Computed values

When ZrNbSi2Bi2 (P4mm) (+2.4% uniaxial strain along [001]) is calculated with PET-MAD-S 1.6 (machine-learned potential), the energy relative to the unstrained cell is 2.263 meV/atom and the uniaxial stress, positive in tension is 1.342 GPa.
When Sc4PtZnAlGa (R3m) is calculated with r²SCAN, the energy of formation is -0.74 eV/atom.
When SrB2PtO6 (R-3) (biaxially strained by -2.4% in the (0001) plane) is calculated with TASK, the calculated band gap is 3.10 eV.
When C11H7AuIN (P-1) (at 8 GPa) is calculated with r2SCAN+D3(BJ), the volume is 9.6 Å³/atom. Experiment gives C11H7AuIN (P-1) at ambient pressure a volume of 13.35 Å³/atom (296 K, diffraction).
When XeF2 (I4/mmm) is calculated with LDA, the volume is 18.4 Å³/atom.
We ran LAK on Cu4Pd3Sn3 (P3m1) (remark: doubtful: it includes the strain energy of another functional's geometry) and found that its energy of formation is 0.09 eV/atom.
When MnAu2Al (Pmmm) is calculated with TM, the net moment is 0.00 μB/atom. In the lab, MnAu2Al (Fm-3m) shows a saturation moment per atom of 0.775 μB.
When ordered ScRu2Ga0.5In0.5 (P4/mmm) is calculated with PET-MAD-S 1.6 (machine-learned potential), the shear modulus (Hill average) is 64.90 GPa, the Young's modulus (Hill average) is 171.8 GPa, the elastic constant C11 is 250.8 GPa, the elastic constant C12 is 106.3 GPa, the elastic constant C13 is 124.4 GPa and the elastic constant C33 is 245.4 GPa.
We ran r²SCAN on ordered BeHg0.5Zn0.5Te0.5Se1.5 (Cm) (biaxially strained by +0.8% in the (001) plane) and found that its volume is 23.1 Å³/atom.
When C2H6Cl5SeTa (Cmc21) (biaxially strained by +2% in the (001) plane) is calculated with PET-OMat-S+D3(BJ) (machine-learned potential), the volume is 17.7 Å³/atom.
When TiNi2Ga (P4/mmm) (biaxially strained by +0.8% in the (001) plane) is calculated with r²SCAN, the density of states within about 0.2 eV of the Fermi level is 0.753 states/eV per atom, the mean Fermi velocity is 2.718 10⁵ m/s, the energy relative to the unstrained cell is 1.104 meV/atom and the mean in-plane stress, positive in tension is 1.836 GPa.
When ZnAuAg3 (Cm) is calculated with PET-MAD-S 1.6 (machine-learned potential), the volume is 16.8 Å³/atom.
When Pt3O4 (Pm-3n) is calculated with r²SCAN, the density of states within about 0.4 eV of the Fermi level is 0.619 states/eV per atom.
We ran rMS-RPBEl on Ti3AuIn2 (P4/mmm) (biaxially strained by +3% in the (001) plane) and found that its density of states within about 0.2 eV of the Fermi level is 0.913 states/eV per atom, its energy relative to the unstrained cell is 14.54 meV/atom and its mean in-plane stress, positive in tension is 4.054 GPa.
When NaRhS2 (P-3m1) is calculated with LDA, the bulk modulus is 78 GPa.
When AuCd2InSe4 (I-42m) is calculated with LDA, the volume is 26.7 Å³/atom.
When Ba2AuNiSb2 (P-6m2) is calculated with HSE12, the bulk modulus is 53 GPa.
When TiMnCoPt (Pmmm) is calculated with r²SCAN (remark: doubtful: it relaxed to a cell whose proportions differ from the given one's by over 8%; without LO-TO splitting), the top optical phonon is 278 cm-1.
When ordered Ga0.5Al0.5BAs2 (Amm2) is calculated with HSE06, the calculated band gap is 1.37 eV.
When Sc3Ni2Cd (P4/mmm) is calculated with r²SCAN, the Poisson's ratio (Hill average) is 0.330, the longitudinal speed of sound in a polycrystal is 4.983 km/s, the transverse speed of sound in a polycrystal is 2.511 km/s and the elastic Debye temperature is 322.0 K.
When NbTe2 (Fmm2) is calculated with HSE06+D3(BJ), the calculated band gap is 0.00 eV. In experiments on NbTe2 (C2/m), the band gap is 0 eV (a metal, no gap).
When YCr2Si2 (I4/mmm) is calculated with PBEsol+SOC, the density of states within about 0.2 eV of the Fermi level is 0.440 states/eV per atom, the largest spin moment on one atom is 1.852 μB and the largest orbital moment on one atom, in size is 0.010 μB.
We ran rSCAN on WTiSi2C4 (P3m1) (10% unlike-species pairs, P3m1 ordering) (remark: doubtful: it includes the strain energy of another functional's geometry) and found that its energy relative to the P3m1 order with 20% unlike pairs is 5.403 meV/atom.
We ran r²SCAN on Mg3Y4Ga (P4/mmm) and found that its volume is 26.3 Å³/atom.